PBE+D3(BJ) run on ReSTe (P-6m2), under 6 GPa finished: calculated band gap = 0.0 eV
PBEsol run on LaB2C2 (P4/mbm), [110] axis strained uniaxially by +1% finished: lattice constant a = 5.401 Å, cell parameter along the c axis = 3.905 Å, mass per unit volume = 5.381 g/cm3, avg. NN distance r_NN = 1.791 Å, shortest La nearest-neighbour distance = 2.806 Å, distance from La to its farthest first-shell neighbor = 2.871 Å [experiment: unstrained LaB2C2 (P4/mbm): a = 5.402, c = 3.959 Å (diffraction)]
SevenNet-0 (machine-learned potential) run on ordered Ta0.5Nb0.5O2 (Pmmm) finished: atomic volume = 12 A^3/atom
PBE run on beta-HgS (F-43m), on the lattice of CdS finished: polycrystalline longitudinal elastic wave velocity v_l = 3.284 km s⁻¹, v_t (polycrystal) = 1.333 km s⁻¹, Debye characteristic temperature from elastic data = 151.9 K [experiment: unstrained HgS (cinnabar, P3121): longitudinal speed of sound 2.4 km/s, transverse speed of sound 1.27 km/s; unstrained HgS (phase not stated): Debye temperature 152 K (calorimetric, extrapolated to 0 K)]
PBEsol run on SnO2 (Fd-3m) finished: electron effective mass m* = 0.32 m0 [experiment: SnO2 (P42/mnm): electron mass 0.3 m_e (density-of-states)]
PBE0 run on rhombohedral perovskite HgTiO3 (R-3c) finished: calculated band gap = 3.6 eV
PBE+rVV10L run on alpha-WSi2 (remark: doubtful: it includes the strain energy of another functional's geometry) finished: enthalpy of formation = -0.4 eV per atom [experiment: formation enthalpy -92 kJ/mol (MoSi2-type, C11b, 298 K)]
GW (G0W0 from PBE) run on SrTiO3 (Amm2) finished: calculated E_g^dir = 3.814 eV [experiment: SrTiO3 (cubic perovskite, Pm-3m): smallest direct gap 3.77 eV (single crystal, 300 K, spectroscopic ellipsometry)]
MACE-MPA-0 (machine-learned potential) run on Co3Pt3PdZn (P4mm) finished: enthalpy of formation = -0.2 eV per atom
PBE run on LaLuO3 (P3m1), under biaxial strain of +2.4% in the (0001) plane finished: E_strain = 12.67 meV atom⁻¹, half-trace of the in-plane stress tensor (compression negative) = 5.701 GPa
vdW-DF-cx run on HfSnO4 (P-4m2) (remark: doubtful: it includes the strain energy of another functional's geometry) finished: enthalpy of formation = -2.6 eV per atom
HSE06 run on YIn5N6 (P2/m), lattice fixed to that of YSc5N6 finished: calculated E_g^dir = 1.796 eV
PET-OMAD-S+D3(BJ) (machine-learned potential) run on ordered GaHf0.5Zr0.5P2F (Imm2), under 4 GPa finished: atomic volume = 17 A^3/atom
LDA run on SO6I2 (C2/c), +2.25% shear, axes [010] and [100] finished: calculated band gap = 1.7 eV
rev-vdW-DF2 run on HgZnSe2 (P-3m1) finished: mass per unit volume = 6.727 g/cm3, avg. NN distance r_NN = 2.578 Å, lattice constant a = 4.263 Å, cell parameter along the c axis = 13.30 Å, Se-site bond length averaged over the 4 nearest neighbours = 2.653 Å
r2SCAN run on GdSb (I4/mmm) finished: density of states N(E) averaged over approximately E_F ± 0.4 eV = 0.126 states/eV per atom, largest atomic spin magnetic moment = 6.803 μ_B
PBEsol run on LaLuAl2O6 (Imm2) finished: electron effective mass m* = 0.84 m0
PBEsol run on Pt8GeSi7 (Pm), -1% uniaxial strain along [001] finished: lattice constant a = 5.953 Å, b lattice parameter = 3.629 Å, cell parameter along the c axis = 11.11 Å, mass per unit volume = 12.66 g/cm3, avg. NN distance r_NN = 2.420 Å, shortest Ge nearest-neighbour distance = 2.495 Å
PBE run on CdBr2, 2D form finished: ionization potential (IP) = 7.3 eV
r2SCAN run on wurtzite ZnS (P63mc) finished: mass per unit volume = 4.134 g/cm3, avg. NN distance r_NN = 2.333 Å, lattice constant a = 3.806 Å, cell parameter along the c axis = 6.239 Å, Zn-site bond length averaged over the 4 nearest neighbours = 2.334 Å [experiment: density 4.09 g/cm³ (wurtzite 2H, X-ray density), a = 3.814, c = 6.258 Å (wurtzite, metastable phase, stable above 1020 C)]
PBE run on PdNiGeSi (P21/m) finished: density of states N(E) averaged over approximately E_F ± 0.2 eV = 0.364 states/eV per atom
PBE run on gray antimony (Sb) finished: density of states N(E) averaged over approximately E_F ± 0.4 eV = 0.165 states/eV per atom
rev-vdW-DF2 run on Ge2Sc2Te5 (P-3m1) finished: electron effective mass m* = 0.46 m0
PBE run on ordered Ga0.5Al0.5N (Pm) finished: lowest q = 0 optical phonon frequency ν_opt (minus sign if imaginary) = 117.1 cm^-1, one-third of the trace of the high-frequency dielectric tensor = 5.157, static refractive index n(0) averaged over directions = 2.271 [experiment: Ga0.5Al0.5N (alloy, P63mc): electronic permittivity 4.4 (film, in the basal plane, infrared ellipsometry)]
PBE+D3 run on SnGe2 (C2/m), under biaxial strain of +1% in the (001) plane finished: atomic volume = 28 A^3/atom
HSE06@PBE run on MgCd4Te5 (Imm2) finished: calculated E_g^dir = 1.569 eV
PBE run on VSe (P63/mmc) (remark: not the ground state) finished: atomic volume = 18 A^3/atom [experiment: volume 16.59 Å³/atom (diffraction)]
LDA run on WMoO4 (Cmmm) finished: density of states N(E) averaged over approximately E_F ± 0.2 eV = 0.282 states/eV per atom
PET-MAD-S 1.6 (machine-learned potential) run on ordered Mg0.2Cd0.8Se0.4Te0.6 (I-4m2) (remark: without LO-TO splitting) finished: ω_max(Γ) = 276 cm^-1
PBEsol run on Cs2SeBr3I3 (R3m) finished: mass per unit volume = 4.722 g/cm3, avg. NN distance r_NN = 2.949 Å, lattice constant a = 7.864 Å, cell parameter along the c axis = 19.01 Å, Se-site bond length averaged over the 6 nearest neighbours = 2.692 Å
MEAM (force field) run on B2 PtAl (Pm-3m), +1.5% biaxial strain in the (001) plane, other dimensions held (remark: without LO-TO splitting) finished: ω_max(Γ) = 337 cm^-1
BLYP run on B2AlSb3 (P3m1) finished: density of states N(E) averaged over approximately E_F ± 0.4 eV = 0.051 states/eV per atom